First-principles data

barium calcium tungstate (Ba2CaWO6) [C2/m], uniaxially strained by +1% along [001] by DFT (r2SCAN) (remark: without LO-TO splitting) → maximum zone-center phonon frequency (no LO-TO splitting) 825 cm-1 [expt.: unstrained Ba2CaWO6 (I4/m): highest zone-centre phonon = 834 cm⁻¹ (powder, Raman)]
In2Ga2PAs3 [R3m], +1% biaxial strain in the (10-10) plane by DFT (r2SCAN) (remark: without LO-TO splitting) → maximum zone-center phonon frequency (no LO-TO splitting) 322 cm-1